Computed values

crystal; space group; case; method; remark; result; measured
Sr₃GeO₅; #215; -; DFT (PBEsol); -; computed minimum direct band gap 2.314 eV; -
SiSeS; I212121; -; r2SCAN meta-GGA; -; "frequency of the highest optical mode at Γ in the computed cell 531.1 1/cm; SiS₂–SiSe₂ mixing energy (I4̄2d endmembers as reference) 7.216 meV per atom"; -
MoTi₂Nb₂Ta; #65; -; r2SCAN meta-GGA; without LO-TO splitting; highest phonon wavenumber at q = 0 (without LO–TO splitting) 198 1/cm; -
Sn₂S₂SeTe; #156; -1% [11̄00] uniaxial strain; vdW-DF-cx; -; "density of electronic states g(E) within roughly 0.2 eV on either side of the Fermi level 0.249 states/eV per atom; E_strained − E_unstrained 0.551 meV per atom; stress along the uniaxial loading direction (positive for tension) -0.639 GPa"; -
MgCaSi₂N₄; #82; -; r2SCAN meta-GGA; -; E_form -1.33 eV/atom; -
Au₃RbS₂; #164; -; DFT (PBEsol); -; static k value 10.5; -
AlCo₂Cr; #139; -; DFT-LDA; -; "density of electronic states g(E) within roughly 0.4 eV on either side of the Fermi level 1.055 states/eV per atom; spin polarisation near the Fermi level 75.58 %; maximum site-projected spin moment 1.444 μ_B"; -
Ruddlesden-Popper Fe₂Sr₃O₆; -; sheared by +1.5% between the [001] and [110] axes; HSE06 hybrid DFT; not the ground state; "maximum site-projected spin moment 3.984 μ_B; E_strained − E_unstrained 0.542 meV per atom; τ 0.833 GPa"; -
Cd₄MgS₂Se₃; #160; -4.5% [0001] uniaxial strain; r2SCAN meta-GGA; -; static k value 8.9; -
In₂Cd₃MgCa₆; #107; -; LAK; doubtful: it includes the strain energy of another functional's geometry; E_form -0.37 eV/atom; -
Mo4SnPN2; P-6m2; -; HSE06 hybrid DFT; -; bulk modulus B0 212 GPa; -
SnTi₂N; #166; -; HSE06 hybrid DFT; -; E_form -1.09 eV/atom; -
TaIr; P4/mmm; +1% uniaxial strain along [100]; DFT-LDA; -; volume per atom 15.4 Å3/atom; unstrained TaIr (Pmma): volume = 15.47 Å³/atom (diffraction)
B₄P₂AsSb; #160; -; vdW-DF-cx; -; computed minimum direct band gap 1.754 eV; -
Cu₂MgTe₂; #166; -; DFT (PBEsol); -; elastic stiffness constant C44 2.91 GPa; -
Mo₁₀TiTa; #2; -; PET-MAD-S 1.6 (machine-learned potential); -; volume per atom 15.9 Å3/atom; -
SnTiCaBaO₆; #216; -; MS2; doubtful; electron effective mass m* 3.36 m_e; -
ordered InP₀.₄As₀.₆; #160; -; r2SCAN meta-GGA; -; "lattice parameter a 4.262 angstrom; c 52.21 angstrom; D_calc 5.222 g/cc; mean distance to the closest neighbouring atom 2.592 angstrom"; -
Rh5Sb3; Cmmm; -; r2SCAN+SOC; -; volume per atom 16.4 Å3/atom; -
PtSrO₃; #74; -; r2SCAN meta-GGA; -; lowest zone-center optical phonon frequency (negative if imaginary) 87.47 1/cm; -
AuPd₃; #166; -; PBEsol+DMFT; -; "largest lasting magnetic moment of any d shell in the paramagnetic regime 0.111 μ_B; highest instantaneous on-site magnetic moment of the d electrons 0.699 μ_B; mass enhancement factor 1.204"; -
Zn₅CdSTe₃Se₂; #8; -; Stillinger-Weber (force field); -; bulk modulus B0 72 GPa; -
RbK3SeSO6; P3m1; -; r2SCAN meta-GGA; -; E_form -1.70 eV/atom; -
Ga₃In₂N₄Sb; #160; -; r2SCAN meta-GGA; -; density of electronic states g(E) within roughly 0.2 eV on either side of the Fermi level 0.107 states/eV per atom; -
LaAlGe; P-6m2; -; AM05+SOC; -; density of electronic states g(E) within roughly 0.2 eV on either side of the Fermi level 0.191 states/eV per atom; -
Sr2MnO4; I4/mmm; -; DFT (PBEsol); not the ground state; net magnetic moment μ 0.43 μB/atom; -
TiSiO₄; #82; -; SevenNet-0 (machine-learned potential); -; E_form -2.96 eV/atom; -
PbSn₂Ca₃Te₆; #12; (001) biaxial strain, ε = +0.5%; r2SCAN meta-GGA; -; volume per atom 33.2 Å3/atom; -
V₂TiCN₂; #8; -; SevenNet-l3i5 (machine-learned potential); -; "VRH shear modulus G 139.8 GPa; Young's modulus (Voigt–Reuss–Hill average) 350.6 GPa; Hill-averaged Poisson ratio 0.254; polycrystalline longitudinal sound velocity 8.645 km s⁻¹; polycrystalline transverse sound velocity 4.963 km s⁻¹; Debye temperature (elastic) 781.7 K"; -
Ga₅N₃As₂; #160; at 5 gigapascals; MACE-MPA-0 (machine-learned potential); doubtful: it relaxed to a cell whose proportions differ from the given one's by over 8%; lowest zone-center optical phonon frequency (negative if imaginary) 25.96 1/cm; -
RhLaAs; #109; (001) biaxial strain, ε = -1.5%; rVV10; -; density of electronic states g(E) within roughly 0.2 eV on either side of the Fermi level 0.549 states/eV per atom; -
AgLiAsCl₆; #5; -; r2SCAN meta-GGA; doubtful: two programs disagree under PBEsol; "lattice parameter a 6.971 angstrom; b 11.48 angstrom; c 6.546 angstrom"; -